Within PBEsol, VPdAu in I4mm is found to have an elastic Debye temperature of 322.9 K.
Within PBEsol, Sr₂Zr₃O₈ in C2/m, #12 is found to have a volume of 15.1 Å³ per atom.
Pd substituting for Pt (4-fold site) in Ca2Pt3AlSi4 in C222 (1 in 9) was studied in r2SCAN, where its lattice constant a equals 5.808 Å, its lattice constant b equals 5.831 Å, its lattice constant c equals 10.35 Å, its mean distance from the doped site to its 4 nearest neighbours equals 2.565 Å and its change in volume per atom equals 0.271 %.
Within HSE06, Re_Cu in beta-CuCNS in P6₃mc, #186 (on 1 of 8 sublattice sites) is found to have a computed widest gap near the Fermi level of 1.490 eV and a computed gap between filled and empty levels of 1.490 eV. As measured, undoped CuCNS (P63mc) has a band gap of 3.6 eV.
Within LDA, ZrPt₅Zn₄ (1 1 0) in P4/mmm, #123 (6.1 Å thick) (remark: doubtful: it includes the strain energy of another functional's geometry) is found to have a surface energy of 2.19 J/m².
Within PBEsol, Fe₃Pt₄Ni₂ (1 0 0) in C2/m, #12 (15.7 Å thick) (remark: doubtful: the result may have an error that comes from the set-up or the analysis) is found to have a largest spin moment on one atom of 3.082 μB.
Al_Sn in TiSnTaSe₆ in P3m1, #156 (on 1 of 4 sublattice sites) was studied in HSEsol, where its density of states within about 0.4 eV of the Fermi level equals 0.258 states/eV per atom.
MoFe₂B₄ (0 0 1) in Immm, #71 (6.3 Å thick) was studied in PBEsol, where its work function equals 4.65 eV.
Within PBEsol, the (010) surface of FrCuAs in C2/m (8.3 Å film) (remark: doubtful: the gap is so narrow that the bands may be crossed or inverted) is found to have a computed smallest direct gap of 0.089 eV.
Within r²SCAN+D4, P_S in BaAl₂S₂Se₂ in Cccm, #66 (on 1 of 8 sublattice sites) is found to have a net spin moment of the cell of 1 μB and a largest spin moment on one atom of 0.428 μB.
Within r2SCAN, SrRhBi (0 1 0) in P2₁/m, #11 (4.5 Å thick) is found to have a work function of 3.17 eV.
Within r²SCAN+SOC, Cl substituting for S (site 2 of 2) in Sc6Se2S3 in C2/m (1 in 9) is found to have a density of states within about 0.4 eV of the Fermi level of 0.564 states/eV per atom.
Pb substituting for Ta (next to 4 Mo and 4 W) in Ta4W3Mo in Pmmm (1 in 16) was studied in HSE06, where its density of states within about 0.4 eV of the Fermi level equals 0.596 states/eV per atom.
Cd₃Hg₃S₄Se₂ in P3m1, #156 was studied in mBJ (remark: doubtful), where its computed widest gap near the Fermi level equals 0.888 eV.
Within PBEsol, Ca_Sb× in Ca₂Pt₃Sb in R3̄m, #166 (24-site supercell) is found to have a density of states within about 0.4 eV of the Fermi level of 0.494 states/eV per atom.
Within MEAM (force field), Ti₃Ni₁₃ in P6̄m2, #187 is found to have a bulk modulus of 161 GPa.
Within r2SCAN, a neutral N interstitial in MgZrGa2 in P4/mmm (32-atom cell, from the pure elements) is found to have a formation energy of -0.33 eV.
Within LDA, ZrNb₂N (1 0 0) in P4/nmm, #129 (9.8 Å thick) (remark: doubtful: it includes the strain energy of another functional's geometry) is found to have a surface energy of 2.66 J/m².
Within rVV10, CoSeBr in C2/m is found to have a computed band gap of 0.40 eV.
V₂CS₂ in P3̄m1, #164 was studied in r2SCAN, where its density of states within about 0.2 eV of the Fermi level equals 0.311 states/eV per atom.
Within r2SCAN, FeCu₈ (0 0 1) in I4/mmm, #139 (3.5 Å thick) (remark: not the ground state; doubtful) is found to have a density of states within about 0.2 eV of the Fermi level of 0.466 states/eV per atom.
V_O× (4-fold site) in Zr₃PbO₈ in I4̄2m, #121 (24-atom cell, μ_i = μ_i(pure element)) was studied in SevenNet-0+D3(BJ) (machine-learned potential), where its formation energy equals 1.38 eV.
Within LDA, a thin (110)-oriented layer of YScAgCu (thickness ~10 Å, La replacing the outermost Y atoms) is found to have a density of states within about 0.2 eV of the Fermi level of 0.946 states/eV per atom.
Within LDA, Cd₅OS₄ (1 0 0) in I4̄m2, #119 (8.1 Å thick) (remark: doubtful: it includes the strain energy of another functional's geometry) is found to have a surface energy of 0.55 J/m².